C5H5NS (P21/c): calculated and measured properties

Volume
- expt.: 11.14 Å³/atom (223 K, diffraction)
- expt.: 10.82 Å³/atom (173 K, diffraction)
- calculated, r²SCAN+rVV10: 10.22 Å³/atom